Q: What does HSE06 hybrid DFT give for ordered In0.5Ga0.5N (space group P3m1)?
A: The computed band gap is 1.44 eV.
In the lab, In0.5Ga0.5N (alloy, wurtzite, P63mc) shows a band gap of 1.75 eV (film, 295 K, optical absorption).

Task: estimate the rev-vdW-DF2 result for CaCuGaP2 (space group I-4m2).
Answer: computed band gap 0.00 eV

Task: estimate the r2SCAN meta-GGA result for ordered In0.5Al0.5Sb (space group P-4m2) (ε = +2.4% along [001], all other strain components zero) (remark: without LO-TO splitting).
Answer: highest zone-center phonon frequency 306 cm-1

Task: estimate the PET-OMat-S (machine-learned potential) result for PbSi9 (space group I-4) (remark: without LO-TO splitting).
Answer: highest zone-center phonon frequency 488 cm-1

Q: What does GGA-PBE give for L12 MnNi3 (space group Pm-3m)?
A: The lattice constant a is 3.567 Å, the density is 8.450 g/cm³ and the mean distance to the nearest neighbour is 2.522 Å.
When MnNi3 (Pm-3m) is measured, a = 3.59 Å (L1_2).

Task: estimate the GGA-PBEsol result for CaMgAsBr (space group Pmm2).
Answer: lowest optical phonon at the zone centre (negative if imaginary) 62.85 cm⁻¹

Task: estimate the GGA-PBE result for Cd3ZnS2Se2 (space group P3m1).
Answer: computed band gap 0.72 eV

Task: estimate the GGA-PBEsol result for rock-salt potassium bromide.
Answer: static dielectric constant 5.3
As measured, KBr (Fm-3m) has a static permittivity of 4.8 (298 K, at 2 MHz).

Q: What does GGA-PBEsol give for AgSbOTe (space group P3m1)?
A: The computed band gap is 0.00 eV.

Task: estimate the vdW-DF2 result for Au5Cu3Sn8 (space group P2/m) (+2% uniaxial strain along [001], other dimensions held).
Answer: density of states within about 0.4 eV of the Fermi level 0.456 states/eV per atom

Task: estimate the CHGNet 0.3.0 (machine-learned potential) result for Ti3VSi8 (space group C222) (-2% biaxial strain parallel to (001)).
Answer: energy relative to the unstrained cell 8.393 meV/atom and mean in-plane stress, positive in tension -5.112 GPa

Task: estimate the optB88-vdW+U result for SnZnO2 (space group P4mm).
Answer: computed band gap 1.46 eV